Sb2O3 (P63mc) by PET-OMat-S (machine-learned potential) -> volume 14 Å³/atom; vs experiment: Sb2O3 (Fd-3m): volume 17.17 Å³/atom (diffraction)
GaBN2 (Aem2) by rev-vdW-DF2 (remark: doubtful) -> hole mass (harmonic mean over directions) 1.275 m_e
V4N (Pm-3m) by HSE -> lowest optical phonon at the zone centre (negative if imaginary) 192.8 cm⁻¹
1T-TaS2 by rVV10 -> volume 20 Å³/atom; vs experiment: TaS2 (Fmm2): volume 35.06 Å³/atom (diffraction)